r2SCAN gives Ti2Ag (No. 139) an average volume per atom of 17 A^3/atom. In the lab, Cs2NaVCl6 (Fm-3m) shows a volume of 27.72 Å³/atom (296 K, diffraction). r2SCAN gives Cs2NaVCl6 (Fm-3m) an average volume per atom of 28 A^3/atom.